Na5Ti2Si2O9(PO4) (P-1): theory against experiment

### Volume
| source | value | notes |
|---|---|---|
| r2SCAN | 11.74 Å³/atom | calculated |
| experiment | 12.01 Å³/atom | diffraction |